Simulation summary

Calculations on RuCoNiSi6 (space group P3m1, No. 156) with MACE-MPA-0 (machine-learned potential) yield a volume of 13.8 Å³/atom.
Calculations on TaNb2SbO10 (space group P4mm) with PW91 (remark: doubtful: it includes the strain energy of another functional's geometry) yield a formation energy of -2.29 eV/atom.
With PBE, we obtain for GeSn8C (space group Imm2, No. 44) a volume of 30.7 Å³/atom.
Calculations on cubic perovskite lead zirconium oxide (optimization started from an orthorhombic Pmmm cell) with PBEsol yield a density of 8.104 g/cm³, a mean distance to the nearest neighbour of 2.242 Å, a lattice constant a of 4.140 Å and a shortest distance from Pb to another atom of 2.928 Å. When PbZrO3 (Pm-3m) is measured, the density is 7.9826 g/cm³ (cubic perovskite, 520 K, X-ray density from lattice constant) and a = 4.16 Å (cubic perovskite, paraelectric, 523 K).
With LDA, we obtain for WMoS4 (space group Pm, No. 6) (+2.25% (001) biaxial strain, out-of-plane dimension fixed) a hole mass (harmonic mean over directions) of 0.615 m_e.
With GFN1-xTB (tight binding), we obtain for Mo3ReS6Se2 (space group P3m1, No. 156) (remark: doubtful: it relaxed to a cell whose proportions differ from the given one's by over 8%) a volume of 18.2 Å³/atom.
Calculations on hafnium mononitride (HfN) (space group P6_3/mmc, No. 194) with PBEsol yield a volume of 11.3 Å³/atom. As measured, HfN (Fm-3m) has a volume of 11.53 Å³/atom (diffraction).
Calculations on BiSbSTe2 (space group R3m) (-2% biaxial strain in the (0001) plane) with PBE+D3(BJ) (remark: doubtful) yield a static dielectric constant of 107.7.
Calculations on BaSrZrTiO6 (space group Pmmm) (at 8 GPa) with PBE yield a hole mass (harmonic mean over directions) of 1.252 m_e.
With r²SCAN, we obtain for ZrWO5 (space group Amm2, No. 38) a calculated band gap of 0.36 eV.
With GLLB-SC, we obtain for MgZnSe2 (space group Cm, No. 8) ([001] axis strained by +2.4%, remaining dimensions unchanged) a calculated smallest direct gap of 3.175 eV.
With PBEsol, we obtain for In4GaSb5 (space group Imm2) (+3.6% shear strain between [010] and [100]) a mean distance to the nearest neighbour of 2.754 Å, a shortest distance from Ga to its first shell of neighbours of 2.656 Å and a longest distance from Ga to its first shell of neighbours of 2.703 Å.
With PBE, we obtain for Hf2ZrTiO8 (space group C222, No. 21) (+1% isotropic strain within the (001) plane) (remark: doubtful) a hole mass (harmonic mean over directions) of 2.302 m_e.
Calculations on Tl2V3BiO8 (space group C2/m, No. 12) with r²SCAN yield a largest spin moment on one atom of 1.790 μB.
Calculations on V4CrN5 (space group I4/m) with SevenNet-l3i5 (machine-learned potential) yield a volume of 8.8 Å³/atom.
Calculations on W2Mo2Se7Te (space group P3m1, No. 156) (-3% isotropic strain within the (0001) plane) with PBE+D3(BJ) yield a lattice constant a of 3.206 Å, a lattice constant c of 26.10 Å, a density of 8.864 g/cm³, a mean distance to the nearest neighbour of 2.532 Å, a shortest distance from Mo to its first shell of neighbours of 2.505 Å and a longest distance from Mo to its first shell of neighbours of 2.691 Å.
Calculations on DyCo3Ga2 (space group P6/mmm, No. 191) with PBE yield a lattice constant a of 8.966 Å and a lattice constant c of 3.837 Å.
With rev-vdW-DF2, we obtain for HfSSe (space group P3m1) (+3.6% shear strain between [11-20] and [1-100]) (remark: doubtful: the gap is so narrow that the bands may be crossed or inverted) a calculated band gap of 0.04 eV.
With rev-vdW-DF2, we obtain for GeSnO2 (space group P4mm, No. 99) a calculated smallest direct gap of 1.994 eV.
With WC, we obtain for CrTiNbN3 (space group P3m1, No. 156) a net magnetic moment of 0.37 μB/atom.
Calculations on La2Sc2SnSi (space group I4mm, No. 107) with PET-OMAD-S (machine-learned potential) yield a bulk modulus of 61 GPa.
Calculations on In3Al5N8 (space group Cm, No. 8) with r²SCAN (remark: doubtful: it includes the strain energy of another functional's geometry) yield a formation energy of -0.96 eV/atom.
With LDA, we obtain for Bi2SbGaTe6 (space group Cm) (+1.5% biaxial strain in the (100) plane) (remark: doubtful) a density of states within about 0.2 eV of the Fermi level of 0.152 states/eV per atom.
Calculations on NbMn2Al (space group Fm-3m) with PBE yield a density of states within about 0.2 eV of the Fermi level of 0.760 states/eV per atom, a mean Fermi velocity of 2.288 10⁵ m/s, a spin polarisation near the Fermi level of -97.38 % and a largest spin moment on one atom of 1.179 μB.